rev-vdW-DF2 run on Au2GeSe3 (Cmc21), ε_biax = -0.75% in the (100) plane finished: mean atomic volume = 25.5 Å³ per atom
HSE06 hybrid DFT run on Na2ZrTeO6 (R-3) finished: mean atomic volume = 12.0 Å³ per atom
GAM run on Ta8Mo (I4/mmm) finished: mean atomic volume = 18.0 Å³ per atom
r2SCAN meta-GGA run on MgVO3 (Cmcm), +0.8% biaxial strain in the (100) plane finished: mean atomic volume = 14.0 Å³ per atom [observed: unstrained MgVO3 (Cmmm): volume 13.88 Å³/atom (diffraction)]
r2SCAN meta-GGA run on Ga5N4P (I-4m2), -0.5% biaxial strain in the (001) plane finished: mean atomic volume = 12.9 Å³ per atom
HSE06 hybrid DFT run on CaGe2S3 (P-3m1) finished: mean atomic volume = 21.1 Å³ per atom
MEAM (force field) run on Cr2Mn (C2/m) finished: mean atomic volume = 12.2 Å³ per atom
PET-MAD-S 1.6 (machine-learned potential) run on La4RhAu2In (R-3m), at 1.5 gigapascals finished: mean atomic volume = 25.7 Å³ per atom
SevenNet-l3i5 (machine-learned potential) run on Ta2Co3NiSi4 (C222) finished: mean atomic volume = 12.8 Å³ per atom
r2SCAN meta-GGA run on Nb2GaC (R-3m) finished: mean atomic volume = 14.6 Å³ per atom
DFT (PBEsol) run on Bi2GeO5 (Cmc21), ε_biax = -3% in the (001) plane finished: mean atomic volume = 13.9 Å³ per atom [observed: unstrained Bi2GeO5 (Cmc21): volume 14.46 Å³/atom (diffraction)]
DFT (PBEsol) run on NbV4Rh5 (P4/mmm), -1.2% [100] uniaxial strain finished: mean atomic volume = 13.6 Å³ per atom